Computed values

crystal  symmetry  system  functional  remark  result  measured
TiNiGe  P-62m  -  DFT (PBEsol)  -  average volume per atom 13 Å³/atom  -
YHf3N4  P63/mmc  -  PET-OMAD-S (machine-learned potential)  -  softest optical mode frequency at q = 0 (negative if unstable) 50.13 cm^-1  -
orthorhombic AgSbTe  Pnma, no. 62  -  DFT (r2SCAN)  -  average volume per atom 33 Å³/atom  -
trigonal FeCoSi  P3m1, no. 156  under biaxial strain of +1% in the (11-20) plane  DFT (r2SCAN)  -  density of states within about 0.2 eV of the Fermi energy 0.242 states/eV per atom; near-E_F spin polarization 90.66 %; maximum local spin moment 2.866 μ_B  -
YZrPt2  P4/mmm  -  AM05  doubtful: it includes the strain energy of another functional's geometry  formation energy -1.0 eV per atom  -
Br  Cmce  at 2 GPa  SevenNet-0+D3(BJ) (machine-learned potential)  doubtful: it relaxed to a cell whose proportions differ from the given one's by over 8%  average volume per atom 28 Å³/atom  Br (Cmce) at ambient pressure: volume = 31.89 Å³/atom (5 K, diffraction)
orthorhombic Al8P7As  Fmm2, no. 42  -  DFT (PBEsol)  -  bulk modulus B_0 85 GPa  -
trigonal Fe3Ir2Ni5  P3m1, no. 156  uniaxially strained by +1.5% along [0001]  DFT (r2SCAN)  -  magnetization M 1.3 μB/atom  -
rhombohedral CTe2  R-3m, no. 166  -  GLLB-SC  -  CBM effective mass 0.96 mₑ  -
cubic BaFeO3  Pm-3m  -1.2% uniaxial strain along [001]  MACE-MPA-0 (machine-learned potential)  -  E(ε) − E(0) 0.790 meV atom⁻¹; uniaxial tensile stress (negative in compression) -1.651 GPa  -
monoclinic MoOF4  C2/c, no. 15  -  r2SCAN+rVV10  doubtful: two programs disagree under rVV10  formation energy -2.6 eV per atom  MoOF4 (P21/c): formation enthalpy = -1380 kJ/mol (298 K)
monoclinic Al2Ti2O7  C2/m, no. 12  -  SCAN+rVV10  -  orientationally averaged effective hole mass (harmonic average) 1.458 mₑ  -